First-principles data

At the r²SCAN level, SrPtIn (Pnma) shows a V/N of 24.6 A^3/atom. In the lab, AgIn5Se8 (P-42m) shows a volume of 27.86 Å³/atom (diffraction). At the WC level, AgIn5Se8 (P-42m) shows a V/N of 27.8 A^3/atom. At the PET-OMat-S (machine-learned potential) level, ZrY₂P₃ (I4/mmm) shows a V/N of 21.1 A^3/atom. At the HSE level, AcGaF6 (R-3m) shows a V/N of 12.9 A^3/atom. According to SevenNet-0 (machine-learned potential), CeSr₂O₄ (Pbam) has a V/N of 16.7 A^3/atom. At the PET-OMat-S (machine-learned potential) level, Ir₃ZrY₂ (P6₃/mmc) shows a V/N of 19.6 A^3/atom. According to r²SCAN, TaW₂Nb (Immm) has a V/N of 16.8 A^3/atom. At the r2SCAN+D3(BJ) level, PtPd2Cu (Cmcm) shows a V/N of 14.0 A^3/atom. At the GGA-PBEsol level, Ga₂Ir₂Fe₂TiHf (P-4m2) shows a V/N of 13.8 A^3/atom. According to MACE-MPA-0 (machine-learned potential), Al₃Ni₂Pt (P-3m1) has a V/N of 13.0 A^3/atom. According to r2SCAN+SOC, GaCuHf (P-62m) has a V/N of 15.8 A^3/atom. According to r²SCAN, SnTa₄C₂As (P-6m2) has a V/N of 15.0 A^3/atom. At the HSE level, CsGeTaS₅ (P-1) shows a V/N of 28.9 A^3/atom. At the GGA-PBEsol level, TaNbSi2P2 (P4mm) shows a V/N of 14.8 A^3/atom. At the N12 level, Mo₄CrNb (P2/m) shows a V/N of 15.1 A^3/atom. As measured, TaSn2 (Fddd) has a volume of 22.04 Å³/atom (diffraction). At the GGA-PBEsol level, TaSn2 (P6422) shows a V/N of 20.2 A^3/atom. At the r²SCAN level, Ru₆NbTa₃ (Amm2) shows a V/N of 15.7 A^3/atom. At the r²SCAN level, Ga₃Al₄B₃P₈As₂ (Cm) shows a V/N of 18.0 A^3/atom. At the PET-OMat-S (machine-learned potential) level, MoK₂Cl₄Br₂ (C2/m) shows a V/N of 30.4 A^3/atom. According to r²SCAN, ScO (R-3m) has a V/N of 14.2 A^3/atom. According to r²SCAN, Na2GaBO4 (I-4) has a V/N of 10.6 A^3/atom. At the GGA-PBEsol level, Ga₂AlIr₆Ca₆ (Immm) shows a V/N of 20.0 A^3/atom. At the r²SCAN level, TaHf₃SiGe (Aem2) shows a V/N of 18.1 A^3/atom. At the r²SCAN level, InRbSeS (P2/m) shows a V/N of 27.2 A^3/atom. Experimentally, Pt (Fm-3m) has a volume of 15.09 Å³/atom (diffraction). According to GGA-PBEsol, Pt (P6₃/mmc) has a V/N of 15.1 A^3/atom. According to r²SCAN, GaMg₈ (I4/mmm) has a V/N of 21.5 A^3/atom. At the MACE-MPA-0 (machine-learned potential) level, CuPt₅Mg₄ (P4/mmm) shows a V/N of 15.4 A^3/atom. According to r²SCAN, SrCaIn2Al2Te5Se3 (P1) has a V/N of 32.5 A^3/atom. At the r²SCAN level, VZr₂Si₂ (P4/mbm) shows a V/N of 16.9 A^3/atom. At the PET-OMat-S (machine-learned potential) level, RhNi (I41/amd) shows a V/N of 12.4 A^3/atom. According to GGA-PBEsol, TiPrNaO₄ (P4/nmm) has a V/N of 12.7 A^3/atom. At the rev-vdW-DF2 level, Al2InGaTeSe3 (Pm) shows a V/N of 27.5 A^3/atom.